DFT results

DFT-PBEsol run on AlCo3 (Pm-3m, #221), spins parallel finished: lattice constant a = 3.527 Å, density = 7.715 g/cm³, mean distance to the nearest neighbour = 2.494 Å
DFT-HSE06 run on MgO4Sr (C2, #5), +1% biaxial strain in the (100) plane finished: lattice constant a = 6.455 Å, lattice constant b = 3.856 Å, lattice constant c = 6.712 Å, density = 3.915 g/cm³, mean distance to the nearest neighbour = 1.751 Å, shortest distance from O to its first shell of neighbours = 1.477 Å
rVV10 run on C3Cl3N3 (C2/c, #15) finished: lattice constant a = 12.77 Å, lattice constant b = 7.361 Å, lattice constant c = 7.369 Å, density = 2.044 g/cm³, mean distance to the nearest neighbour = 1.467 Å, β of the conventional cell = 120.1 °
DFT-PBEsol run on NaGdSe2 (R-3m) finished: lattice constant a = 4.133 Å, lattice constant c = 20.63 Å, density = 5.521 g/cm³, mean distance to the nearest neighbour = 2.906 Å; vs expt.: a = 4.166, c = 20.82 Å (α-NaFeO2 type, hexagonal axes)
DFT-r2SCAN run on Cs2O2Pb (P-1, #2) finished: lattice constant a = 7.873 Å, lattice constant b = 8.144 Å, lattice constant c = 10.96 Å, density = 5.793 g/cm³, mean distance to the nearest neighbour = 2.477 Å, shortest distance from O to its first shell of neighbours = 2.124 Å
DFT-r2SCAN run on monoclinic Co2NiSe4 finished: lattice constant a = 12.12 Å, lattice constant b = 3.536 Å, lattice constant c = 6.112 Å, density = 7.139 g/cm³, mean distance to the nearest neighbour = 2.378 Å, β of the conventional cell = 119.0 °
DFT-r2SCAN run on Ba2ZnAl (Imm2), -0.75% biaxial strain in the (100) plane finished: lattice constant a = 4.080 Å, lattice constant b = 5.738 Å, lattice constant c = 11.03 Å, density = 4.719 g/cm³, mean distance to the nearest neighbour = 3.032 Å
r2SCAN+D3(BJ) run on carbon ditelluride (CTe2) (Cmce, #64) (remark: doubtful: two programs disagree under rev-vdW-DF2) finished: lattice constant a = 7.026 Å, lattice constant c = 9.185 Å
rVV10 run on Ti2ZrMoS8 (P2/m), -2.25% uniaxial strain along [100] finished: lattice constant a = 5.894 Å, lattice constant b = 3.477 Å, lattice constant c = 11.62 Å, density = 3.759 g/cm³, mean distance to the nearest neighbour = 2.457 Å, shortest distance from S to its first shell of neighbours = 2.437 Å
DFT-r2SCAN run on CoAuCuBi3 (P-3m1), at 3 GPa finished: lattice constant a = 4.291 Å, lattice constant c = 15.91 Å, density = 12.39 g/cm³, mean distance to the nearest neighbour = 2.668 Å, shortest distance from Cu to its first shell of neighbours = 2.518 Å, longest distance from Cu to its first shell of neighbours = 2.816 Å
DFT-PBEsol run on Li2SiO3 (Cmc21) finished: lattice constant a = 9.391 Å, lattice constant b = 5.382 Å, lattice constant c = 4.666 Å, density = 2.534 g/cm³, mean distance to the nearest neighbour = 1.726 Å, shortest distance from O to its first shell of neighbours = 1.605 Å; vs expt.: a = 9.394, b = 5.404, c = 4.649 Å (298 K, diffraction, on the paper's own axes), density = 2.52 g/cm³ (298 K)
DFT-r2SCAN run on Ca2PtRhSi2 (P2_1/m, #11), +0.75% biaxial strain in the (001) plane finished: lattice constant a = 7.305 Å, lattice constant b = 4.078 Å, lattice constant c = 8.062 Å, density = 6.007 g/cm³, mean distance to the nearest neighbour = 2.632 Å, shortest distance from Pt to its first shell of neighbours = 2.466 Å
rev-vdW-DF2 run on SSeTl (P2_1/c, #14) (remark: doubtful: the cell's symmetry or starting geometry may have kept it from a lower structure) finished: lattice constant a = 5.302 Å, lattice constant b = 9.298 Å, lattice constant c = 7.091 Å, density = 5.994 g/cm³, mean distance to the nearest neighbour = 2.528 Å, β of the conventional cell = 90.95 °
DFT-r2SCAN run on CrPd5Te (P4/mmm, #123) finished: lattice constant a = 3.977 Å, lattice constant c = 7.483 Å, density = 9.984 g/cm³, mean distance to the nearest neighbour = 2.710 Å, shortest distance from Te to its first shell of neighbours = 2.683 Å, longest distance from Te to its first shell of neighbours = 2.683 Å
DFT-r2SCAN run on Ti3Sn (Cmcm) finished: lattice constant a = 5.734 Å, lattice constant b = 10.49 Å, lattice constant c = 4.736 Å, density = 6.116 g/cm³, mean distance to the nearest neighbour = 2.819 Å, shortest distance from Sn to its first shell of neighbours = 2.866 Å; vs expt.: a = 5.87, b = 10.37, c = 4.76 Å (93 K, powder X-ray diffraction, on the paper's own axes); Ti3Sn (P63/mmc): density = 6 g/cm³
DFT-r2SCAN run on stannite Cu2HgS4Sn, -1% biaxial strain in the (001) plane finished: lattice constant a = 5.533 Å, lattice constant c = 11.07 Å, density = 5.628 g/cm³, mean distance to the nearest neighbour = 2.351 Å, shortest distance from Sn to its first shell of neighbours = 2.440 Å, longest distance from Sn to its first shell of neighbours = 2.440 Å; vs expt.: unstrained Cu2HgS4Sn (tetragonal, I-42m): a = 5.575 Å, density = 5.56 g/cm³ (experimental density)